DFT results

When orthorhombic MgSnF4 (#31) is calculated with HSE06@PBE, the computed Eg^dir is 4.929 eV.
When orthorhombic zinc germanium dinitride (#33) is calculated with HSE06@PBE, the computed Eg^dir is 2.995 eV. In the lab, it shows a band gap of 3.42 eV (powder).
When monoclinic TaNbV2O10 (#6) is calculated with DFT (PBE), the computed Eg^dir is 1.831 eV.
We ran r2SCAN+rVV10 on monoclinic LaLuTa2O8 (#5) (-2.4% isotropic strain within the (100) plane) and found that its computed Eg^dir is 4.470 eV.